First-principles data

## BiTe (space group Fm-3m), -0.75% biaxial strain in the (001) plane
r2SCAN+D3(BJ) results
volume: 32.7 A^3/atom
measured: unstrained BiTe (Fm-3m): volume = 33.85 Å³/atom (diffraction)

## LaTlSe2 (space group R-3m)
optB88-vdW results
bulk elastic modulus: 39 GPa

## ordered Hg0.5Zn0.5Te (space group P6_3mc)
PET-OMat-S (machine-learned potential) results
bulk elastic modulus: 37 GPa

## hcp Co (space group P63/mmc)
r2SCAN-L results
density of states N(E) averaged over approximately E_F ± 0.2 eV: 0.842 states/eV per atom
average Fermi velocity: 3.725 10⁵ m/s
spin polarisation in the vicinity of the Fermi level: -67.57 %
max. atomic spin moment m_s: 1.677 Bohr magnetons
relative energy vs. the Pm-3n polymorph: -83.24 meV per atom
measured: ordered moment = 1.71 μB (powder, for Co)

## TaW2SnS8 (space group P3m1), +3% uniaxial strain along [11-20], other dimensions held
r2SCAN+D3(BJ) results
density of states N(E) averaged over approximately E_F ± 0.4 eV: 0.201 states/eV per atom
strain energy: 10.77 meV per atom
uniaxial stress σ (positive in tension): 5.885 GPa

## Fr2TeCl6 (space group Fm-3m), +2.4% isotropic strain within the (110) plane
r²SCAN results
optical absorption threshold at 10 per micron: 3.214 eV
R(589 nm): 12.50 %
n(589 nm): 2.094
optical extinction coefficient at a wavelength of 589 nm: 0.000
n(193 nm): 0.380
optical extinction coefficient at a wavelength of 193 nm: 0.092

## FeAg3F7 (space group Cmmm)
PBEsol results
density of states N(E) averaged over approximately E_F ± 0.4 eV: 0.540 states/eV per atom
spin polarisation in the vicinity of the Fermi level: 36.36 %
max. atomic spin moment m_s: 3.979 Bohr magnetons

## Hf2Ti2Al3 (space group P6/mmm), uniaxially strained by +1.5% along [1-100]
PBEsol results
density of states N(E) averaged over approximately E_F ± 0.2 eV: 0.514 states/eV per atom
strain energy: 2.481 meV per atom
uniaxial stress σ (positive in tension): 3.195 GPa

## BiVCl6 (space group R-3), uniaxially strained by -1% along [0001]
SevenNet-0 (machine-learned potential) results
volume: 26.9 A^3/atom

## K2Te5 (space group C2/m)
PET-MAD-S 1.6 (machine-learned potential) results
volume: 37.7 A^3/atom

## Zn4Ag4Bi3Sb (space group I4mm)
HSE06 results
remark: doubtful: it relaxed to a cell whose proportions differ from the given one's by over 8%
volume: 21.7 A^3/atom

## Ga2Se2Te (space group I4_1md), -0.5% isotropic strain within the (100) plane
MS2 results
computed minimum vertical band gap: 2.149 eV

## Zn2CdMg4STe6 (space group Cm)
PET-MAD-S 1.6 (machine-learned potential) results
formation energy from the elements: -0.91 eV/atom

## Zn3InAlSe6 (space group R3), +3% isotropic strain within the (0001) plane
HSE06 results
computed energy band gap: 2.14 eV

## RbPb2F5 (space group I4/mmm)
LDA results
directionally averaged hole effective mass (harmonic mean): 1.052 m₀

## ordered ZrSnS3.5Se0.5 (space group P3m1)
r2SCAN+D3(BJ) results
computed energy band gap: 1.02 eV

## BaBe2NiB2O6F2 (space group P-3)
PBEsol+U results
net magnetic moment μ: 0.14 μB per atom

## NbSi (space group Cmmm)
PBEsol results
density of states N(E) averaged over approximately E_F ± 0.2 eV: 0.518 states/eV per atom
average Fermi velocity: 7.208 10⁵ m/s
Hill shear modulus: 78.42 GPa
Hill-averaged Young's modulus: 205.1 GPa
Voigt-Reuss-Hill Poisson ratio ν_VRH: 0.308
longitudinal wave velocity of the polycrystalline aggregate: 6.587 km s⁻¹

## CoGa3 (space group P4_2/mnm)
PET-OMat-S (machine-learned potential) results
formation energy from the elements: -0.26 eV/atom
measured: formation enthalpy = -118 kJ/mol (give or take 0.023, by high-temperature direct synthesis calorimetry)

## Cd2ZnSb2 (space group P3m1)
HSE06 results
volume: 26.0 A^3/atom

## B2 CoFe (space group Pm-3m), +3% biaxial strain in the (110) plane
r²SCAN results
direction-averaged in-plane stress σ_ip (positive for tension): 10.88 GPa

## In3PAs2 (space group Pm), 50% unlike-species pairs, Pm ordering
MS0 results
remark: doubtful: it includes the strain energy of another functional's geometry
formation energy from the elements: -0.25 eV/atom

## LaPdAs (space group P-6m2)
PBEsol results
volume: 21.8 A^3/atom

## YSn2 (space group Cmcm), +2.4% biaxial strain in the (001) plane
PET-MAD-S 1.6 (machine-learned potential) results
volume: 27.1 A^3/atom